Simulation summary

| crystal | symmetry | system | measured | theory | remark | result |
|---|---|---|---|---|---|---|
| ilmenite-type VCuO₃ | R3̄, rhombohedral | - | - | phonons at Γ and the response to a field (r²SCAN) | - | low-frequency dielectric constant used as input to AMSET 36.5; effective polar phonon energy 52 meV |
| Pd₂Ba₂CsSi₁₅ | F4̄3m, cubic | - | - | r2SCAN | - | elastic shear modulus 35 GPa; Young's modulus of elasticity 90 GPa |
| AuPdCrV | I4̄m2, tetragonal | - | - | r2SCAN | - | elastic shear modulus 72.1 GPa; Young's modulus of elasticity 186 GPa |
| HfO2 | Pnma | - | HfO2 (phase not stated): formation enthalpy -1145.5 kJ/mol | r²SCAN0 | - | formation energy from the elements -3.73 eV per atom |
| Pt₆MgLi | Fm3̄m, cubic | - | - | r2SCAN | - | net spin moment 0.00 μB per atom |
| CoMnSi₄(101) surface | Cmce, orthorhombic | NSP calculation | - | r2SCAN | - | surface formation energy 1.80 J/m2 |
| Ni5Pd3O12 | R3 | - | - | r²SCAN+U | - | calculated minimum vertical gap between the valence and conduction bands 0.95 eV |
| Zn4Ga2As3I5 | Pmm2 | (010) surface, another cut | - | r2SCAN | may be polar | surface formation energy 0.51 J/m2 |
| AlMnBaF₇ | C2/c, monoclinic | - | - | r²SCAN+U | - | cell volume per atom 12.9 Å³/atom |
| RuSn₃In₃Si₂AsO₈ | R3m, rhombohedral | - | - | r²SCANh | - | calculated minimum vertical gap between the valence and conduction bands 2.54 eV; calculated band gap in the presence of spin-orbit coupling 2.52 eV; theoretical density 6.38 g cm⁻³; E_compound − E_competing phases 232 meV atom⁻¹ |
| ZrScN₂ | I4₁/amd, tetragonal | spin-orbit: if heavy | - | r2SCAN | - | minimum over directions of the phonon-limited resistivity ρ at 300 K (r2SCAN, with SOC correction if any) 11.81 uOhm cm; resistivity along the most resistive direction divided by that along the least resistive (r²SCAN, any spin-orbit correction included) 1.39; phonon contribution to the resistivity at 77 K from Ziman's formula with the r2SCAN functional and any spin-orbit coupling (SOC) correction 0.67 uOhm cm; relative temperature coefficient of the electron-phonon resistivity, d(ln ρ)/dT, at 300 K 0.483 % per K; Drude relaxation time at 300 K (r2SCAN, with any spin-orbit correction) 9.6 fs; ωp (r2SCAN + SOC correction, if any) 6.26 eV |
| Zn4In15GaO4N16 | P1 | - | - | r²SCAN+rVV10 | - | formation energy from the elements -0.45 eV per atom |
| V₇Ta₅O₂₄ | Pm, monoclinic | - | - | r²SCAN+U | - | formation energy from the elements -2.86 eV per atom |
| SOF₂(210) surface | P2₁, monoclinic | - | - | r²SCAN+rVV10 | - | surface formation energy 0.18 J/m2 |
| MoOs3Si4 | R3 | spin-orbit: if heavy | - | Ziman's formula (on r²SCAN's electron-phonon coupling, with PBEsol's spin-orbit correction) | - | (1/ρ)(dρ/dT) of the phonon-limited resistivity at 300 K in r2SCAN with any SOC correction 0.369 % per K |
| Rb2CuZnSiAs3 | Pm | - | - | r²SCAN with independent particles and HSE06's gap, at long wavelengths | - | Δn(ω→0) in the IPA 1.142; static refractive index in the independent-particle approximation 2.81 |
| YCo2Si2 | I4/mmm | - | - | r2SCAN | - | cell volume per atom 14.4 Å³/atom |
| OsSi₂S₂(010) surface | P2₁/c, monoclinic | - | - | r2SCAN | - | valence band maximum below the vacuum level 5.25 eV |
| Sn₁₃O₂₄(110) surface | P4₂/m, tetragonal | - | - | r2SCAN | - | surface formation energy 1.30 J/m2 |
| AlCr(BO3)2 | R-3 | temperature: 300, grain: 20 | - | r²SCAN+U | - | 4-phonon to total scattering rate ratio τ_4ph⁻¹/τ_tot⁻¹ for heat-carrying modes (phonon BTE, r2SCAN+U, 300 K) 2.3 %; MFP above which phonons contribute half of κL at 300 K from the Boltzmann transport equation with r²SCAN+U 58.5 nm |
| Pt₄SeS₃ | I4̄2m, tetragonal | - | - | Meep, on r²SCAN with the gap of HSE06 | - | wire grid polarizer contrast ratio at 193 nm 36.1 dB; WGP transmission T (λ = 193 nm) 27 % |
| Al₃HfC₃ | P6₃/mmc, hexagonal | - | - | r²SCAN, for the best-conducting or the mean polarisation | - | photon energy at which the interband ε2 reaches 1 for the best-conducting or the mean polarization 2.23 eV; lowest plasmon resonance energy (max-conductivity or avg. polarization) 1.80 eV |
| VO | Cmcm, orthorhombic | - | - | r²SCAN+U | - | calculated bandgap 2.43 eV |
| InCdKSe₃ | Cc, monoclinic | temperature: 300 | - | r²SCAN+rVV10 | - | c-axis lattice thermal conductivity at 300 K from the Boltzmann transport equation with r2SCAN 0.28 W m-1 K-1 |
| MnCaSiS₄ | I222, orthorhombic | - | - | harmonic phonons (r²SCAN, with PBEsol+U's Born charges) | - | min. optical phonon freq. at Γ (DFT-r2SCAN, neg. if imag.) 76 cm-1; frequency of the top phonon branch at Γ at the r2SCAN level, ignoring LO-TO splitting 523 cm-1; minimum r2SCAN phonon frequency at cell-doubling zone-boundary points (negative if imaginary) -28 cm-1; most negative vibrational frequency with the r2SCAN meta-GGA (0 if all frequencies are real) -28 cm-1; maximum phonon energy ħω_max (r²SCAN) 550 cm-1 |
| GeClF | P2₁3, cubic | - | - | r2SCAN | - | theoretical density 3.06 g cm⁻³; E_compound − E_competing phases 67 meV atom⁻¹ |
| AlGaMgO₄ | P4₁22, tetragonal | temperature: 300, mass of: Al, mass: 69.7 | - | Boltzmann equation in r²SCAN, with Al's mass set to 69.7 | - | share of κ_lat due to interband phonon tunnelling at 300 K (r2SCAN, Boltzmann equation, mass substitution on one element) 1.60 %; 4-phonon to total scattering rate ratio τ_4ph⁻¹/τ_tot⁻¹ for heat-carrying modes with one element's mass rescaled (phonon BTE, r2SCAN, 300 K) 1.7 %; mean free path Λ50 at which the normalized cumulative κ_lat reaches 0.5 (r²SCAN BTE, one element's mass modified, T = 300 K) 210.6 nm; lattice thermal conductivity along the a axis at 300 K from the Boltzmann transport equation in r2SCAN with the atomic mass of one element changed 31.82 W m-1 K-1; r2SCAN lattice thermal conductivity κ_lat in the b direction at 300 K from the Boltzmann transport equation with one element's mass altered 31.82 W m-1 K-1; c-axis lattice thermal conductivity at 300 K from the Boltzmann transport equation in r2SCAN with the atomic mass of one element altered 33.65 W m-1 K-1 |
| half-Heusler PtHfGe(110) surface | - | - | - | r2SCAN | - | surface formation energy 2.16 J/m2 |
| La3Sc5O12 | Ia-3d | - | - | HSE06 | - | cell volume per atom 14.2 Å³/atom |
| luzonite-type Ga₃InN₄ | - | - | Ga3InN4 (alloy, P63mc): band gap 2.55 eV (film, 105 nm, 295 K, optical transmission) | r2SCAN | - | calculated bandgap 1.37 eV |
| YRh(BO3)2 | R32 | - | - | r2SCAN | - | fraction of the positive contribution to thermal expansion canceled by modes with negative Grüneisen parameters at 300 K (r2SCAN) 20 %; mean linear thermal expansion coefficient at 300 K within the full quasi-harmonic approximation (r2SCAN) 3.2 ppm/K |
| Mn₇KO₁₂ | Im3̄, cubic | - | - | PBEsol | - | phonon-limited resistivity along the most conductive direction at 300 K 111.38 uOhm cm; average current spin polarisation with electron–phonon scattering alone 51 %; magnitude of the average transport spin polarization (electron–phonon scattering only) 51 %; largest phonon-limited transport spin polarisation along any direction 51 % |